First-principles data

rhombohedral In2SeS [No. 160] by PET-OMat-S+D3(BJ) (machine-learned potential) → frequency of the lowest Γ-point optical mode (negative values denote imaginary frequencies) 42.29 cm⁻¹
monoclinic Cr2TaTiN4 [No. 10], under 2.5 GPa pressure by DFT-PBEsol → net magnetization 0.46 Bohr magnetons per atom
cubic SnS2 [No. 227], under uniaxial strain of +1% in the [110] direction by DFT-PBEsol → atomic volume 23.3 A^3/atom
orthorhombic Ag2Se by DFT (LDA) (remark: doubtful: it relaxed to a cell whose proportions differ from the given one's by over 8%) → calculated band-gap energy 0.00 eV; vs experiment: band gap 0.2 eV (polycrystal)
hexagonal VP2 [No. 191] by DFT (LDA) (remark: doubtful) → Fermi velocity averaged over the Fermi surface 4.434 10⁵ m/s
Au3Ag2Cu2Sn2 [P3m1] by revPBE (remark: doubtful: it includes the strain energy of another functional's geometry) → formation energy per atom 0.04 eV/atom
HfNbO4 [P-4m2] by RPBE → average DOS within approximately ±0.2 eV of the Fermi level 0.668 states/eV per atom
rhombohedral Cd3PbS4 [No. 160] by DFT-r2SCAN → hole eff. mass (directional harmonic avg.) 1.180 m0
cubic Mg3PH3 [No. 221] by DFT (LDA) → formation energy per atom -0.23 eV/atom
orthorhombic Sn2Si3Ge5 [No. 44], uniaxial [010] strain of +3%, laterally clamped by DFT (LDA) → ΔE vs. the undeformed cell 9.098 meV atom⁻¹, σ_uniaxial (tensile > 0) 4.104 GPa
tetragonal Al2Ni [No. 139] by MACE-MPA-0 (machine-learned potential) → atomic volume 13.3 A^3/atom
trigonal AlScYN3 [No. 156] by DFT-PBEsol → formation energy per atom -1.61 eV/atom